DFT results

With GW (G0W0 from PBE), we obtain for InScN2 (space group P3m1) a computed band gap of 1.95 eV.
With HSE06@PBE, we obtain for gamma-triphosphorus pentanitride (uniaxial [001] strain of -3.6%) a computed band gap of 4.24 eV. In the lab, P3N5 (amorphous) shows an optical gap of 5.1 eV (film, approximate value).
Calculations on In2SeS (space group R3m) (+0.75% biaxial strain in the (0001) plane) with PBEsol+D3(BJ) yield a computed band gap of 0.24 eV.
With PBE, we obtain for Al1 As1 In2 Sb2 (space group P3m1) a computed band gap of 0.00 eV.
Calculations on VCoSi (space group F-43m) (-3% biaxial strain in the (001) plane, other dimensions held) with PBE yield a computed band gap of 0.46 eV.
Calculations on Ba1 Cl6 Cs2 Pb1 (space group P4/mmm) (at a pressure of 6 GPa) with PBEsol yield a computed band gap of 2.17 eV.
Calculations on Ru5Pt (space group Pmmn) (+1.5% biaxial strain in the (001) plane) with PBEsol yield a computed band gap of 0.00 eV.
Calculations on ordered Zr0.5Ti0.5Cl4 (space group P2) with PBE+D3(BJ) yield a computed band gap of 2.45 eV.
With PBEsol, we obtain for nickel (uniaxial [110] strain of -1.5%) a computed band gap of 0.00 eV. Experimentally, unstrained Ni (Fm-3m) has a band gap of 0 eV (a metal, no gap).
With HSE06@PBE, we obtain for mercury(I) tellurite (space group Pma2) (at a pressure of 1.5 GPa) a computed band gap of 2.62 eV.
Calculations on CaCo2S4 (space group Fd-3m) with HSE06 yield a computed band gap of 2.05 eV.
With SCAN, we obtain for ordered Hf0.4Ti0.6N (space group C2/m) ((001) in-plane biaxial strain of +1%) a computed band gap of 0.00 eV.